Calculated properties

| crystal | space group | case | functional | remark | result | experiment |
|---|---|---|---|---|---|---|
| zinc-blende GaP(110) slab | - | 7.7 Å thick layer | DFT-PBE | - | ionization potential (IP) 5.42 eV | ionisation energy = 6.01 eV ((110) face) |
| K4ZnPAs | R3m | - | HSE06@PBE | - | calculated minimum direct energy gap 1.616 eV | - |
| ordered TiSi0.875Ge0.125 | C2/m | - | DFT-PBEsol | - | cell length a 8.315 angstrom; b 7.261 angstrom; unit-cell parameter c 7.576 angstrom | - |
| ZrSnS4 | P2/m | - | PET-OMat-S+D3(BJ) (machine-learned potential) | - | V/N 22.3 Å³ per atom | - |
| epsilon-InSe | - | ultrathin sheet, 3L | PBEsol+D3(BJ) | - | electron affinity 4.62 eV | InSe (layered, R3m): electron affinity = 4.45 eV (few layers) |
| TiMoTe4 | P-6m2 | antimony substituting for tellurium (Sb_Te) (next to 3 Mo), doped with 25% antimony and biaxially strained by +1.5% in the (0001) plane | rev-vdW-DF2 | - | DOS near E_F (about ±0.4 eV) 0.840 states/eV per atom | - |
| ordered Cd0.5Zn0.5S(11-20) slab | R3m | 6.0 Å thick layer | DFT-PBE | - | surface energy γ 0.36 J/m² | - |
| M'-YTaO4(010) slab | P2/c | 16.3 Å thick layer | DFT-PBEsol | - | electron affinity 3.52 eV | - |
| Sc3Al(111) slab | Pm-3m | 10.1 Å thick layer | DFT (LDA) | doubtful: it includes the strain energy of another functional's geometry | surface energy γ 1.47 J/m² | - |
| TiO2-II | Pbcn | (010) surface, 11.0 Å film | revPBE | - | electron affinity 4.26 eV | TiO2 (rutile, P42/mnm): electron affinity = 4 eV (single crystal, derived from Au barrier height, assuming effective mass 9 m0, Au Schottky barrier) |
| NbWTe3S | - | ultrathin sheet | DFT (LDA) | - | calculated VBM–CBM gap 0.00 eV | - |
| MgZnSn6O8 | - | sheet | DFT-PBE | doubtful | ionization potential (IP) 5.38 eV | - |
| AuInTe2 | R3m | silicon substituting for indium (Si_In), 25% Si doping | PBE+D3(BJ) | - | DOS near E_F (about ±0.4 eV) 0.282 states/eV per atom | - |
| SiO2 | P1 | neutral hydrogen interstitial (H_i), cell size N_atoms = 24 | DFT-PBEsol | doubtful | highest spin magnetic moment among all atomic sites 0.371 μB | - |
| t-LaNbO4(001) slab | - | 8.8 Å thick layer | DFT-r2SCAN | - | electron affinity 2.73 eV | - |
| orthorhombic MgSiN2(010) slab | Pna2_1 | 16.2 Å thick layer | HSE06@PBE | - | electron affinity 2.13 eV | - |
| Si6GeCSn4 | C2 | - | DFT-PBEsol | - | mean interatomic distance between germanium and its 4 nearest neighbouring atoms 2.576 angstrom; mean interatomic distance between carbon and its 4 nearest neighbouring atoms 2.118 angstrom | - |
| ZrSe3 | P2_1/m | ultrathin sheet, 1-layer slab | DFT-PBE | doubtful: it includes the strain energy of another functional's geometry | ΔE_f -1.06 eV per atom | - |
| ε-MoO3 | - | ultrathin sheet, 1-layer slab | DFT (LDA) | doubtful: it includes the strain energy of another functional's geometry | ΔE_f -2.22 eV per atom | - |
| ordered Zr0.5Ti0.5N(11-20) slab | R-3m | 6.2 Å thick layer | DFT-r2SCAN | - | average nearest-neighbor distance 2.040 angstrom; z_max − z_min of the slab's atomic positions 4.605 angstrom; closest atom–atom distance 1.961 angstrom | - |
| Ta8BC3 | P422 | - | DFT-r2SCAN | - | DOS near E_F (about ±0.4 eV) 0.408 states/eV per atom; excess enthalpy over a mechanical mixture of I4/mcm Ta2B and I4/mcm Ta2C -2.642 meV/atom | - |
| RuPt | Pmn21 | (100) surface, 4.1 Å film | DFT-r2SCAN | - | DOS near E_F (about ±0.2 eV) 1.480 states/eV per atom | - |
| HfSSe | C2/m | - | PBE+D3(BJ) | - | V/N 22.9 Å³ per atom | - |
| In2GaAl2P5 | R3m | - | DFT-r2SCAN | - | ΔE_f -0.52 eV per atom | - |